Within LC-ωPBE-D3(BJ)/SMD//B3LYP-D4, the wet-etch step in which aqueous OH⁻ breaks the Si-H bond in silicon native oxide (modeled as the cluster Si(OSiH₃)₂(SiH₃)-H) (microsolvated by 3 extra waters, 1 mol/L etchant, associative route) (remark: this method missed its lab check) is found to have a Gibbs energy barrier at 25 °C (largest rise from the reactants or any minimum reached first) of 43.1 kJ/mol and a log10 of the Eyring rate per bond in s⁻¹ (25 °C, 1 mol/L of etchant) of 5.2.
adsorbed SiH₂OH on Mo(111) was studied in r²SCAN+rVV10//rev-vdW-DF2 (remark: the same calculation in rev-vdW-DF2 missed its lab check), where its formation energy (against H2O(g), SiH4(g) and H2(g)) equals -3.84 eV.
Within r2SCAN, InGaZnO₄:Sn (R3m, 25% substitution on the Ga site, [Sn] = 3.1×10²¹ cm⁻³) (layered Ga/Zn ordering, periodically repeated neutral impurities, r2SCAN lattice of the pure host crystal, spin-orbit coupling not included) (remark: not checked against measurements) is found to have a Fermi level above the conduction band edge (undoped host with as many electrons in jellium) of 1.997 eV.
the gas-phase dissociative ionization e⁻ + NEtMe2 → NMe2 + C2H5⁺ + 2 e⁻ (parent molecule: ethyldimethylamine) was studied in B2GP-PLYP-D3(BJ)//ωB97X-D3(BJ) (remark: this method's mean absolute error is over its lab check's limit), where its thermochemical threshold energy at 0 K equals 11.27 eV.
Within PBE0-D3(BJ), gaseous Al(iBu)Cl2 is found to have a dipole moment of 2.48 D, a HOMO energy of -8.25 eV, a theoretical HOMO-LUMO gap of 7.39 eV, a zero-point energy of 326.7 kJ/mol, a standard entropy at 298 K of 423 J/(mol K) and a harmonic wavenumber of the strongest infrared band of 579 cm-1.
the oxygen vacancy after NH addition in the near-interface region of an all-amorphous SiO₂-on-InGaZnO₄ stack (model #2) (in the amorphous InGaZnO₄, 3.2 Å away from interface 1) was studied in r2SCAN (remark: one site in one model; a nearby site is lower; a lower state of another sort isn't counted; a lower structure may be missing; the passivant doesn't stay bonded at the defect; not checked against measurements), where its binding energy (positive if bound) relative to a free NH radical (Fermi level at mid-gap of amorphous InGaZnO4) equals 4.11 eV.
Within r²SCAN+rVV10, the reaction SiCl2(g) + Cl* → SiCl3* (insertion in a surface bond) at a surface Ge atom on Cl/Ge(111) (1.25 nm² surface cell) is found to have a length of the new Si-Ge bond in the product of 2.47 Å and a length of the new Si-Cl bond in the product of 2.02 Å.
Within HSE06, the point defect Siᵢ in alpha-quartz silicon(IV) oxide (space group P3₂21, #154) (charge +1, spin 1/2, about C1 symmetry, nucleus: O with 3 Si at 1.74 to 1.85 Å, 1.85 Å from the atom with the most spin) (remark: the state is in doubt) is found to have an isotropic ¹⁷O hyperfine coupling a of -35.0 MHz, an axial ¹⁷O hyperfine coupling b (A∥ = a + 2b) of -4.47 MHz, a quadrupole coupling eQVzz/h of ¹⁷O of 5.85 MHz, a field-gradient asymmetry η of 0.03, a net spin on the atom (in its Voronoi cell) of 0.034 electrons and a net s spin on the atom (in its PAW sphere) of 0.004 electrons.
O at the coincidence-site-lattice (CSL) interface of Cu(111) and trigonal Ta₂N(0001) with Ta termination (one solute atom per 0.72 nm², with Ta₂N strained -1.2% and -1.2% to fit a 13:9 surface-cell match at 13.9° rotation) was studied in PBEsol (remark: not checked against measurements; an idealized interface, with no sites tried inside the Ta2N), where its segregation energy from an interstitial site in bulk Cu (negative if bound) (most stable site) equals -2.49 eV.
Within PBEsol ΔSCF on r²SCAN+rVV10 geometries, diamond(100)-(2×1), with one H on each dimer atom is found to have a core-level C 1s binding energy (interior line, about 3 Å deep, from the vacuum level, calibrated to one measured line) of 288.48 eV.
Within r²SCAN + transition-state theory with r²SCAN vibrations, the Si vacancy on Si-terminated fluorite CoSi2(311) (ideal surface with the energetically preferred termination) (remark: this method missed its lab check on pure metals' adatoms; the vibrations may not be converged with the k-points; a lower path may exist; this ideal face wouldn't be stable in equilibrium) is found to have a log10 of the defect's own diffusion coefficient in cm²/s at 300 °C (across [0-11]) of -12.8, a log10 of the surface mass-transport diffusivity δD in cm³/s at 100 °C (across [0-11], stoichiometric crystal) of -32.5, a log10 of the surface mass-transport diffusivity δD in cm³/s at 300 °C (across [0-11], stoichiometric crystal) of -24.6 and a log10 of the surface mass-transport diffusivity δD in cm³/s at 400 °C (across [0-11], stoichiometric crystal) of -22.3.
Within B2GP-PLYP-D3(BJ)//ωB97X-D3(BJ), the SiH(NiPr₂)⁻ + H dissociation channel of electron attachment to an isolated SiH₂(NiPr₂) molecule (remark: not checked against measurements) is found to have a thermochemical threshold energy at 0 K of 2.10 eV.
Within r2SCAN, In3 Mg1 Sr1 (space group I-4m2, #119) is found to have a lattice constant a of 4.700 Å and a lattice constant c of 12.660 Å. Experiment gives In3 Mg1 Sr1 (I-4m2) a = 4.689, c = 12.629 Å (single crystal, single-crystal X-ray diffraction).
Within HSE06 (partly with r²SCAN force constants) + T-matrix and Boltzmann transport, the point defect F_O in monoclinic zirconium(IV) oxide (three-coordinate oxygen site, charge state +1, defect density 1 × 10^20 cm^-3, without electron-phonon scattering, orientationally averaged) (remark: the same calculation in r2SCAN missed its lab check on dopants that give free carriers; the defect's scattering is probably a little low; the host's anharmonic force constants fit less well than usual) is found to have a lattice thermal conductivity at 300 K (free paths limited by boundaries to 20 nm) of 4.96 W/(m K), a lattice thermal conductivity at 300 K (free paths limited by boundaries to 100 nm) of 7.39 W/(m K) and a lattice thermal conductivity at 300 K (free paths limited by boundaries to 1000 nm) of 9.87 W/(m K).
An O atom (bonded to 1 In, 1 Ga and 2 Zn; 3.31 Å from the defect) at interstitial H (charge -1; as H on metal; nearest metals In at 1.8 Å, In at 1.9 Å, Zn at 2.2 Å, Zn at 2.9 Å and Zn at 3.2 Å) in In-Ga-Zn oxide (amorphous, 1:1:2 metal atomic ratio) was studied in r2SCAN (remark: not checked against measurements; a learned potential made the glass; usually not the lowest form at this charge; includes a lasting rearrangement of the glass; without the cell's charged background, about 0.2 eV higher per unit of positive charge; with the core hole its sign may differ), where its initial-state O 1s binding-energy shift (relative to its element's mean in the defect-free film) equals 0.49 eV and its initial-state O 1s binding-energy shift (relative to the same atom without the defect) equals 0.11 eV.
Within HSE06, an O vacancy (charge +1; the missing O was bonded to 3 In and 1 Ga; nearest metals In at 1.5 Å, In at 2.1 Å, In at 2.4 Å, Ga at 2.8 Å and In at 3.6 Å) in a-InGaZnO₄ model prepared by cooling at 270 K/ps (remark: not checked against measurements; a learned potential made the glass) is found to have an energy relative to the mean of the two neighbouring charge states (positive if this form is never stable) of 0.65 eV.
Within ωB97M-V//ωB97X-D3(BJ), the pre-reactive complex for the silylation reaction ScCl₃ + Si₂H₆ → Sc(SiH₃)Cl₂ + SiH₃Cl in the gas phase (singlet state) (remark: not checked against measurements) is found to have an enthalpy at 298 K relative to the separated reactants of -47.0 kJ/mol.
monoclinic P21/c Hf₀.₅Zr₀.₅O₂ with 6.25% cation-site Er doping and 1.56% of O sites vacant for charge compensation (on a (111) polar-phase template at 0% epitaxial strain, in its own energetically favored orientation, one Hf₁₅Zr₁₅Er₂O₆₃ quasirandom configuration) was studied in r²SCAN+rVV10 (remark: the monoclinic phase is strongly distorted), where its volume per cation site equals 35.37 Å³ and its mean in-plane stress (positive if tensile) equals 3.6 GPa.
An ordered alloy formed by replacing 1 out of every 16 Si atoms with As in elemental silicon (space group Fd-3m, #227) (neutral Si₁₅As supercell, space group F-43m, uniaxial tension along [111], all other stress components relaxed) was studied in RPBE, where its true tensile stress (at 1% tensile strain) equals 1.31 GPa, its true tensile stress (at 2.5% tensile strain) equals 3.26 GPa, its true tensile stress (at 5% tensile strain) equals 6.62 GPa, its true tensile stress (at 7.5% tensile strain) equals 9.77 GPa, its true tensile stress (at 10% tensile strain) equals 12.3 GPa and its true tensile stress (at 12.5% tensile strain) equals 13.8 GPa.
the gas-phase reaction [Mg(acac)2]2 → 2 Mg(acac)2 (acac: acetylacetonato) was studied in a collision-limit estimate on ωB97M-V//PBE0-D3(BJ) (remark: not checked against measurements), where its log10 of an upper bound on the high-pressure rate constant in s⁻¹ (200 °C) equals 5.5, its log10 of an upper bound on the high-pressure rate constant in s⁻¹ (300 °C) equals 8.0 and its log10 of an upper bound on the high-pressure rate constant in s⁻¹ (400 °C) equals 9.7.
Within optB88-vdW//rev-vdW-DF2, the reaction Ta((CH3)3CN)* → Ta(CH3C(CH2)(CH3)N)* + H* on Al-terminated Al3Ta(110) (remark: the same calculation in rev-vdW-DF2 missed its lab check; the barrier may be too low, as DFT didn't follow the whole path) is found to have an activation barrier from the adsorbed reactant of 0.96 eV.
A free-standing wire, 1.57 nm across and running along [110], of copper (space group Fm-3m, #225) (43 atoms per period) was studied in r2SCAN, where its mean change in bond length on relaxing from the ideal cut equals -0.6 % and its largest distance between nuclei across the wire equals 14.9 Å.
Within RPBE on rescaled rev-vdW-DF2 geometries, substitutional Sn at the Ta site 4.2 Å below the Si-terminated TaSi₂(10-12) surface (remark: the same calculation in rev-vdW-DF2 missed its lab check on pure metals; metastable, as a structure with a displaced host atom lies lower) is found to have a substitution energy (Sn taken from solid α-Sn, Ta returned to solid Ta) of 4.85 eV.
A Ga atom (neighbours O at 1.83, 1.84, 1.84 and 1.90 Å; nearest metal Zn at 3.00 Å; 4.76 Å from the defect) at an O vacancy (charge +1; the missing O was bonded to 2 Ga and 1 Zn; nearest metals Ga at 1.8 Å, Zn at 2.4 Å, Ga at 3.0 Å, Ga at 3.1 Å and Ga at 3.2 Å) in amorphous Ga-Zn oxide (Ga:Zn = 2:1) was studied in LAK on r²SCAN geometries (remark: a learned potential made the glass; this form is never the stable one in HSE06), where its net s spin on the atom (in its PAW sphere) equals 0.003 electrons, its net p spin on the atom (in its PAW sphere) equals 0.003 electrons and its net d spin on the atom (in its PAW sphere) equals 0.001 electrons.
the reaction cyclo[CCHCHCHCHCH]* + O* → cyclo[CCCHCHCHCH]* + OH* on Ru(0001) was studied in rev-vdW-DF2, where its C-H distance in the transition state (breaking bond) equals 2.11 Å, its H-O distance in the transition state (forming bond) equals 0.99 Å, its magnitude of the transition state's imaginary frequency (rigid slab) equals 57 cm-1, its net Bader charge on the adsorbate in the transition state equals -1.19 e and its zero-point correction to the forward barrier equals -0.05 eV.
The reaction [C6H4N3]* + Ru(tmm)(CO)3 → [C6H4N3]Ru(tmm)(CO)2* + CO (Ru(tmm)(CO)3 = tricarbonyl(trimethylenemethane)ruthenium) at a full inhibitor layer of benzotriazole (bound by benzotriazole → C6H4N3* + ½ H2; 5.0 per nm²), less one molecule per cell, on bare TiN(100) surface (1.78 nm² supercell, gas pressure 10 Pa) was studied in transition-state theory on rev-vdW-DF2//r²SCAN+rVV10 (remark: not checked against measurements; from a constrained structure, not a true saddle; with estimated vibrations), where its log10 of the rate constant of the reaction from the adsorbed state in s⁻¹ (250 °C) equals -39.1.
Within HSE06, the point defect Si_Al in theta-aluminum(III) oxide (energetically preferred configuration in each charge state) (remark: not checked against measurements) is found to have a transition level above the valence band top at a hydrostatic volume change of -1.5% (+1/-1) of 6.252 eV, a transition level above the valence band top at a hydrostatic volume change of +1.5% (+1/-1) of 6.144 eV, a transition level above the valence band top at -2% biaxial strain in the (001) plane (+1/-1) of 6.218 eV, a transition level above the valence band top at +2% biaxial strain in the (001) plane (+1/-1) of 6.167 eV, a transition level above the valence band top at -1% strain under uniaxial stress along [100] (+1/-1) of 6.224 eV and a transition level above the valence band top at +1% strain under uniaxial stress along [100] (+1/-1) of 6.171 eV.
Within a collision-limit estimate on r²SCAN-D4//PBE0-D3(BJ), the gas-phase reaction GaCl2(OtBu) → GaCl2 + OtBu (remark: not checked against measurements) is found to have a log10 of an upper bound on the high-pressure rate constant in s⁻¹ (200 °C) of -18.1, a log10 of an upper bound on the high-pressure rate constant in s⁻¹ (300 °C) of -11.5 and a log10 of an upper bound on the high-pressure rate constant in s⁻¹ (400 °C) of -6.8.
Within optB88-vdW//rev-vdW-DF2, CH₂CC* → CHCC* + H* on Al/Rh-terminated RhAl(110) (remark: not checked against measurements) is found to have a reaction energy (each species adsorbed separately) of 0.37 eV.
Within ωB97M-V//PBE0-D3(BJ), the gas-phase reaction SMe → S + Me (remark: not checked against measurements) is found to have a bond dissociation enthalpy at 298 K of 313.1 kJ/mol, a Gibbs energy of reaction at 298 K and 1 bar of 278 kJ/mol, a Gibbs energy of reaction at 500 K and 1 bar of 253 kJ/mol and a Gibbs energy of reaction at 700 K and 1 bar of 228 kJ/mol.
The reaction O-[C4H12NSi]* + Ru(EtCp)2 → O-Ru(EtCp)* + [C4H12NSi]EtCp (Ru(EtCp)2 = bis(ethylcyclopentadienyl)ruthenium) at a full inhibitor layer of bis(dimethylamino)dimethylsilane (bound by SiMe2(NMe2)2 + H* → SiC4H12N* + C2H7N; 1.4 per nm²) on Cu native-oxide surrogate, Cu₂O(100) with 5.6 bridging OH per square nanometer (1.43 nm² supercell) was studied in optB88-vdW//r²SCAN+rVV10 (remark: not checked against measurements; from a constrained structure, not a true saddle), where its transition-state energy (relative to the separated reactants) equals 3.43 eV and its activation barrier (from the adsorbed state) equals 4.44 eV.
Within ωB97M-V//ωB97X-D3(BJ), the gas-phase dissociative electron attachment e⁻ + SiMeCl → SiMe⁻ + Cl (remark: not checked against measurements) is found to have a thermochemical threshold energy at 0 K of 3.94 eV.